Simulation summary

## (10-10)-oriented Ba2LaAg6 surface (P6/mmm, no. 191), slab thickness = 7.2 Å
HSE06 results
calculated band gap: 0.0 eV

## Ca3AuIn3Si2 (P-62m, no. 189)
MS2 results
remark: doubtful: it includes the strain energy of another functional's geometry
formation energy: -0.5 eV per atom

## Na4BeAlSi4O12Cl (I-4, no. 82), Cd(Na) center, 1 of 8 replaced
TASK results
net spin moment of the cell: 0.997 μB
largest spin moment on one atom: 0.388 μB

## D022 TaPd3 (I4/mmm)
PBEsol results
density of states within about 0.4 eV of the Fermi level: 0.389 states/eV per atom

## tetragonal gadolinium niobate
HISS results
magnetic moment: 1.2 μB per atom

## Cs2Zn3S4 (Ibam, no. 72), Ga(Zn) center (site 2 of 2), 1 of 12 replaced
r2SCAN+rVV10 results
net spin moment of the cell: 1 μB
largest spin moment on one atom: 0.257 μB

## (100)-oriented LaAuO3 surface (P21/m, no. 11), slab thickness = 15.3 Å
HSE06 results
ionization energy: 5.2 eV

## infinite-layer CaCuO2, Li(i)^{×} center, 32-atom cell, chemical potentials of the pure elements
SevenNet-0 (machine-learned potential) results
formation energy: 0.1 eV

## (110)-oriented MgPt2Al surface (P4/mmm, no. 123), slab thickness = 6.1 Å
r2SCAN+SOC results
density of states within about 0.2 eV of the Fermi level: 0.436 states/eV per atom

## (10-10)-oriented YPtSn surface (P-62m, no. 189), slab thickness = 6.4 Å
PBEsol results
surface energy: 1.5 J/m²

## (110)-oriented PdNi3 surface (P4/mmm, no. 123), slab thickness = 5.5 Å
BLYP+SOC results
work function: 4.7 eV

## (100)-oriented In3Ga2Sn2 surface (C2/m, no. 12), slab thickness = 5.1 Å
r2SCAN results
density of states within about 0.2 eV of the Fermi level: 0.515 states/eV per atom

## Sn3Bi12S19Cl2 (Cm), middle pair
LDA results
calculated gap between filled and empty levels: 0.000 eV

## Ti4TaNb3C8 (C2/m, no. 12), Nb(Ti)^{×} center (site 2 of 2), 48 atoms per supercell
BEEF-vdW results
density of states within about 0.4 eV of the Fermi level: 0.321 states/eV per atom

## TiPtAu (I4mm)
PBEsol results
remark: without LO-TO splitting
highest zone-center phonon: 225 cm⁻¹

## CaTiSb2 (R-3m, no. 166)
HISS results
density of states within about 0.4 eV of the Fermi level: 0.197 states/eV per atom

## IrAsTe (P21/c)
PBEsol results
remark: doubtful: the gap is so narrow that the bands may be crossed or inverted
calculated smallest direct gap: 0.593 eV

## Ta4Mo5 (Fmmm, no. 69)
r2SCAN results
calculated band gap: 0.0 eV

## alpha-PbO2-type SnO2 (Pbcn)
HSE06 results
calculated smallest direct gap: 3.217 eV
experiment: SnO2 (Pbcn): band gap = 3.74 eV (film, optical transmission)

## Ga2Al4AsSb5 (C2, no. 5), Sb(Al)^{×} center (next to 4 Sb), 36-atom cell, chemical potentials of the pure elements
mBEEF results
remark: doubtful: it includes the strain energy of another functional's geometry
formation energy: 2.2 eV

## (010)-oriented K2HSBr surface (P21/m, no. 11), slab thickness = 7.2 Å
r2SCAN results
ionization energy: 5.0 eV

## MnNiSn (F-43m), (110) surface, 8.2 Å film
PBEsol results
remark: doubtful
spin polarisation near the Fermi level: -21.16 %

## CaCuP2 (Cmcm), (001) surface, 12.8 Å film
TM results
remark: doubtful: it includes the strain energy of another functional's geometry
surface energy: 0.6 J/m²

## Pt6AuSn (P4/mmm), Cu substituting for Au, 1 in 4
HSE06 results
substitution energy: -0.7 eV